| formula | symmetry | case | experiment | theory | volume [Å³ per atom] |
|---|---|---|---|---|---|
| NiRu5 | P-6m2 | - | - | rev-vdW-DF2 | 13 |
| WC-type ZrSe | P-6m2 | - | - | PBEsol | 19 |
| CuLaSn | F-43m | - | - | r2SCAN | 25 |
| Ta2Zr3 | Fmmm | - | - | r2SCAN | 21 |
| CuAlCOCl4 | P-1 | - | volume = 24.41 Å³/atom (298 K, diffraction) | HSE06+D3(BJ) | 23 |
| Mo3W | Pm-3n | - | - | PET-OMat-S (machine-learned potential) | 16 |
| Al2Ga3P3Sb2 | Imm2 | - | - | BEEF-vdW | 24 |
| W3MoS4O4 | Pm | - | - | optB88-vdW | 15 |
| Ag5Hf | P4/mmm | +2% biaxial strain in the (001) plane | - | HSE06 | 19 |
| Al4CuPd3Zr4 | P2/m | - | - | PBEsol | 17 |
| hexagonal lanthana | - | +1.5% uniaxial strain along [1-100] | unstrained La2O3 (Ia-3): volume = 18.62 Å³/atom (diffraction) | r2SCAN+SOC | 16 |
| As3In4N | Pmm2 | - | - | HSEsol | 24 |
| GaH5Sr | F-43m | - | - | PET-OMAD-S+D3(BJ) (machine-learned potential) | 10 |
| BrCa3Cl2Sb | P4/mmm | - | - | vdW-DF2 | 33 |
| BiO3Sb | Pna2_1 | - | - | LDA | 17 |
| Cd2GeSe4 | I-42m | - | - | LDA | 26 |
| AsAuS | Cm | - | - | rVV10 | 22 |
| NPdZr2 | R-3m | - | - | r2SCAN | 16 |
| MoNi4 | I4/m | +1.5% biaxial strain in the (001) plane | unstrained MoNi4 (I4/m): volume = 11.66 Å³/atom (diffraction) | HSE06 | 11 |
| Sc2Te | P-3m1 | - | - | revTPSS | 26 |
| barium zincate (BaZnO2) | P3_121 | -3% uniaxial strain along [1-100] | unstrained BaZnO2 (P3121): volume = 17.00 Å³/atom (diffraction) | Hartree-Fock | 17 |
| Cl2Cs2F4Ti | C2/m | at 2 GPa | - | PET-OMat-S (machine-learned potential) | 22 |
| Ag2CaNi2Si4Sr | C222 | - | - | MACE-MPA-0 (machine-learned potential) | 18 |
| Ni2Al | Cmc21 | at 10 GPa | - | r2SCAN | 11 |